Simulation summary

Calculations on InGa4Sb5 (No. 8) with DFT-r2SCAN yield a mean atomic volume of 30.1 A^3/atom.
Calculations on BNH5Br (No. 36) with SevenNet-l3i5+D3(BJ) (machine-learned potential) yield a mean atomic volume of 10.5 A^3/atom.
Calculations on Al2SiO (No. 122) with BEEF-vdW yield a mean atomic volume of 15.9 A^3/atom.
With MS-B86bl, we obtain for WCrFe (No. 74) a mean atomic volume of 12.2 A^3/atom.
With SOGGA, we obtain for PtPd2NiGe4 (No. 6) a mean atomic volume of 15.1 A^3/atom.
With rVV10, we obtain for C4H9PO4Se (No. 7) a mean atomic volume of 11.2 A^3/atom.
Calculations on KMnCl3 (Pm-3m) (-2% biaxial strain in the (111) plane) with HISS yield a mean atomic volume of 24.9 A^3/atom.
Calculations on powellite (calcium molybdate) with DFT-r2SCAN yield a mean atomic volume of 13.0 A^3/atom. As measured, CaMoO4 (I41/a) has a volume of 12.99 Å³/atom (298 K, diffraction).